Y₄Sc₂InBN₈ in Pm / DFT-PBE / volume per atom 14.2 Å^3/atom
K₂PdC₂ in P3̄m1 / DFT-PBE / volume per atom 24.4 Å^3/atom
L12 TiPd₃ / r2SCAN+rVV10 / volume per atom 14.7 Å^3/atom [experiment: volume = 13.94 Å³/atom (diffraction)]
WSSe in P3̄m1 / CHGNet 0.3.0+D3(BJ) (machine-learned potential) / volume per atom 18.7 Å^3/atom
BaZn₂Sn₂ in P4/nmm, biaxially strained by +2% in the (001) plane / DFT-PBEsol / volume per atom 25.4 Å^3/atom [experiment: unstrained BaZn2Sn2 (P4/nmm): volume = 24.92 Å³/atom (diffraction)]
orthorhombic SiS2 in Ibam / rev-vdW-DF2 / volume per atom 24.2 Å^3/atom [experiment: volume = 24.65 Å³/atom (diffraction)]
Rh₃Cu₃Al₂ in R3̄m / MACE-MPA-0 (machine-learned potential) / volume per atom 13.6 Å^3/atom
copper indium selenide (CuInSe₂) in R3m / DFT-PBEsol / volume per atom 24.0 Å^3/atom [experiment: CuInSe2 (I-42d): volume = 24.29 Å³/atom (diffraction)]
TiSi₃O₈ in P3m1 / MACE-MPA-0+D3(BJ) (machine-learned potential) / volume per atom 18.8 Å^3/atom
lithium metaniobate (LiNbO₃) in Cmcm / DFT-PBEsol / volume per atom 13.9 Å^3/atom [experiment: LiNbO3 (R3c): volume = 10.55 Å³/atom (diffraction)]
Fe₄Co in I4/mmm / PET-OMat-S (machine-learned potential) / volume per atom 11.5 Å^3/atom
La2PtAlSn2 in Imm2, +2.4% biaxial strain in the (001) plane / rev-vdW-DF2 / volume per atom 27.9 Å^3/atom